How well do first-principles methods describe C2H8N6O2 (Pna21)?

Volume
- calculated, r²SCAN+rVV10: 8.18 Å³/atom
- experiment: 8.52 Å³/atom (153 K, diffraction)